DFT results

crystal, space group, system, method, remark, highest-frequency Γ mode without LO–TO splitting [cm-1], lab value
β-NiAl, -, +2% uniaxial strain along [110], DFT-PBEsol, without LO-TO splitting, 310, -
β1-Cu₃Al, -, -, DFT-PBEsol, without LO-TO splitting, 298, -
Ca8Cu3Ag, P422, -, DFT-PBEsol, without LO-TO splitting, 196, -
Ca₄Au₂SbP, P2/m, -, PET-OMat-S (machine-learned potential), without LO-TO splitting, 225, -
Zn₄SSe₂Te, Pmm2, +3.6% shear strain between [100] and [010], DFT (LDA), without LO-TO splitting, 298, -
Ti₃TaIn₂, P4/mmm, at 10 GPa, PET-OMat-S (machine-learned potential), without LO-TO splitting, 266, -
Rh6CuNiAl4, I4/mmm, -0.75% biaxial strain in the (100) plane, DFT (r2SCAN), without LO-TO splitting, 381, -
MoNAs, Cmc2₁, -, DFT-PBEsol, without LO-TO splitting, 627, -
K2Li4PSb, Pmm2, -, DFT-PBEsol, without LO-TO splitting, 451, -
In₄Al₂PSb₅, P3m1, -1.5% biaxial strain in the (0001) plane, PET-OMat-S (machine-learned potential), without LO-TO splitting, 313, -
InGaAl₂N₄, C2/m, at 12 GPa, MACE-MPA-0 (machine-learned potential), without LO-TO splitting, 707, -
WCu₂Ni, I4/mmm, -, DFT (r2SCAN), without LO-TO splitting, 265, -
SiC, P3m1, -, PET-OMAD-S (machine-learned potential), without LO-TO splitting, 911, "SiC (3C (zinc blende), F-43m): highest zone-centre phonon 797.5 cm⁻¹ (292 K, FTIR reflectance)"
MgSrNF, R3m, -, DFT-PBEsol, without LO-TO splitting, 446, -
A15 V₃Ga, -, -1.5% biaxial strain in the (001) plane, DFT-PBEsol, without LO-TO splitting, 272, -
Pd6In3Hf2Ga, Cmmm, -, SevenNet-l3i5 (machine-learned potential), without LO-TO splitting, 179, -
ScCo₂Pb, Fm-3m, -, DFT (r2SCAN), without LO-TO splitting, 240, -
Au2AgCu2Sn, P-4m2, -, DFT-PBEsol, without LO-TO splitting, 184, -
SrMg2Sn2, I4/mmm, "+2.4% uniaxial strain along [110], other dimensions held", DFT (r2SCAN), without LO-TO splitting, 243, -
Cs₂Rb₂OIBr, I4mm, -, DFT-PBEsol, without LO-TO splitting, 238, -
2H-NbS₂, -, -, r²SCAN+D3(BJ), without LO-TO splitting, 409, "NbS2 (3-layer polytype, R3m): highest zone-centre phonon 450 cm⁻¹ (Raman spectroscopy)"
MgCd₄Se₅, I-4m2, -, PET-OMAD-S (machine-learned potential), without LO-TO splitting, 291, -
Ag₂AuSbTe₄, I-42m, -, PET-OMAD-S (machine-learned potential), without LO-TO splitting, 162, -
CdZn₄SeTe₄, R3m, -, PET-MAD-S 1.6 (machine-learned potential), without LO-TO splitting, 220, -